Computed values

At the r²SCAN+rVV10 level, C7H3N4I [P21] shows an electron density-of-states effective mass of 11 m₀, an electron effective density of states (Nc) at 300 K of 8.7e+20 cm^-3, a splitting between the lowest and second-lowest conduction bands of 0.00 eV, a m_h* of 2.4 m₀, a valence-band density-of-states effective mass of 2.3 m₀ and an effective density of states in the valence band at 300 K of 9e+19 cm^-3.
At the r²SCAN level, TlCr(SeO4)2 [P-3, #147] shows an electron density-of-states effective mass of 4.2 m₀, an electron effective density of states (Nc) at 300 K of 2.2e+20 cm^-3, an energy of the next same-spin conduction band above the lowest conduction band of 0.02 eV, a m_h* of 21 m₀, a valence-band density-of-states effective mass of 12 m₀ and an effective density of states in the valence band at 300 K of 1e+21 cm^-3.
At the r²SCAN level, Sr2PN3 [Cmce] shows an electron density-of-states effective mass of 0.59 m₀, an electron effective density of states (Nc) at 300 K of 1.1e+19 cm^-3, a splitting between the lowest and second-lowest conduction bands of 0.14 eV, a m_h* of 1.2 m₀, a valence-band density-of-states effective mass of 1.4 m₀ and an effective density of states in the valence band at 300 K of 3.9e+19 cm^-3.
According to r²SCAN+rVV10, CsCaAsS4 [P21/m, #11] has an electron density-of-states effective mass of 1.1 m₀, an electron effective density of states (Nc) at 300 K of 2.9e+19 cm^-3, a splitting between the lowest and second-lowest conduction bands of 0.16 eV, a m_h* of 1.9 m₀, a valence-band density-of-states effective mass of 4.8 m₀ and an effective density of states in the valence band at 300 K of 2.6e+20 cm^-3.
At the r²SCAN+U level, KTaVO5 [C2/c, #15] shows an electron density-of-states effective mass of 3.8 m₀, an electron effective density of states (Nc) at 300 K of 1.8e+20 cm^-3, an energy of the next same-spin conduction band above the lowest conduction band of 0.00 eV, a m_h* of 7.0 m₀, a valence-band density-of-states effective mass of 11 m₀ and an effective density of states in the valence band at 300 K of 9.1e+20 cm^-3.
According to r²SCAN, Na5Nd4Si4O16F [I-4] has an electron density-of-states effective mass of 0.52 m₀, an electron effective density of states (Nc) at 300 K of 9.5e+18 cm^-3, a splitting between the lowest and second-lowest conduction bands of 1.03 eV, a m_h* of 12 m₀, a valence-band density-of-states effective mass of 13 m₀ and an effective density of states in the valence band at 300 K of 1.2e+21 cm^-3.
At the r²SCAN level, K4Mg2SnGe [Amm2, #38] shows an electron density-of-states effective mass of 0.18 m₀, an electron effective density of states (Nc) at 300 K of 1.8e+18 cm^-3, a splitting between the lowest and second-lowest conduction bands of 0.10 eV, a m_h* of 1.1 m₀, a valence-band density-of-states effective mass of 1.4 m₀ and an effective density of states in the valence band at 300 K of 4e+19 cm^-3.
At the r²SCAN+rVV10 level, EuMg2Bi2 [P-3m1, #164] shows an electron density-of-states effective mass of 1.4 m₀, an electron effective density of states (Nc) at 300 K of 4.3e+19 cm^-3, an energy of the next same-spin conduction band above the lowest conduction band of 0.27 eV, a m_h* of 1.7 m₀, a valence-band density-of-states effective mass of 2.4 m₀ and an effective density of states in the valence band at 300 K of 9.3e+19 cm^-3. Experiment gives it a hole mass of 0.71 m_e (powder, 300 K, Seebeck and Hall).
At the r²SCAN+U+rVV10 level, Tl2PbFeBr6 [P-1] shows an electron density-of-states effective mass of 2.1 m₀, an electron effective density of states (Nc) at 300 K of 7.8e+19 cm^-3, an energy of the next same-spin conduction band above the lowest conduction band of 0.20 eV, a m_h* of 2.9 m₀, a valence-band density-of-states effective mass of 3.4 m₀ and an effective density of states in the valence band at 300 K of 1.6e+20 cm^-3.
At the r²SCAN level, Ca3SiN3F [C2/c, #15] shows an electron density-of-states effective mass of 0.52 m₀, an electron effective density of states (Nc) at 300 K of 9.3e+18 cm^-3, a splitting between the lowest and second-lowest conduction bands of 0.31 eV, a m_h* of 3.9 m₀, a valence-band density-of-states effective mass of 5.2 m₀ and an effective density of states in the valence band at 300 K of 3e+20 cm^-3.
According to r²SCAN, Li2Zr(PO4)2 [P-3, #147] has an electron density-of-states effective mass of 22 m₀, an electron effective density of states (Nc) at 300 K of 2.5e+21 cm^-3, a splitting between the lowest and second-lowest conduction bands of 0.00 eV, a m_h* of 6.4 m₀, a valence-band density-of-states effective mass of 8.7 m₀ and an effective density of states in the valence band at 300 K of 6.5e+20 cm^-3.
At the r²SCAN level, Li2BeCl4 [I-42m, #121] shows an electron density-of-states effective mass of 0.50 m₀, an electron effective density of states (Nc) at 300 K of 8.9e+18 cm^-3, a splitting between the lowest and second-lowest conduction bands of 0.32 eV, a m_h* of 5.4 m₀, a valence-band density-of-states effective mass of 12 m₀ and an effective density of states in the valence band at 300 K of 1.1e+21 cm^-3.
At the r²SCAN+rVV10 level, CsTl2IF2 [P21/m, #11] shows an electron density-of-states effective mass of 2.4 m₀, an electron effective density of states (Nc) at 300 K of 9.2e+19 cm^-3, a splitting between the lowest and second-lowest conduction bands of 0.00 eV, a m_h* of 1.6 m₀, a valence-band density-of-states effective mass of 1.9 m₀ and an effective density of states in the valence band at 300 K of 6.7e+19 cm^-3.
According to r²SCAN+rVV10, BaSb2Te4 [Fdd2] has an electron density-of-states effective mass of 1.9 m₀, an electron effective density of states (Nc) at 300 K of 6.7e+19 cm^-3, a splitting between the lowest and second-lowest conduction bands of 0.11 eV, a m_h* of 1.1 m₀, a valence-band density-of-states effective mass of 1.9 m₀ and an effective density of states in the valence band at 300 K of 6.4e+19 cm^-3.
At the r²SCAN level, Na2LiGaF6 [P21/c, #14] shows an electron density-of-states effective mass of 0.64 m₀, an electron effective density of states (Nc) at 300 K of 1.3e+19 cm^-3, a splitting between the lowest and second-lowest conduction bands of 1.97 eV, a m_h* of 16 m₀, a valence-band density-of-states effective mass of 32 m₀ and an effective density of states in the valence band at 300 K of 4.6e+21 cm^-3.
At the r²SCAN+U+rVV10 level, PbHgMnCl6 [P-31c, #163] shows an electron density-of-states effective mass of 3.2 m₀, an electron effective density of states (Nc) at 300 K of 1.4e+20 cm^-3, an energy of the next same-spin conduction band above the lowest conduction band of 0.00 eV, a m_h* of 1.9 m₀, a valence-band density-of-states effective mass of 3.2 m₀ and an effective density of states in the valence band at 300 K of 1.4e+20 cm^-3.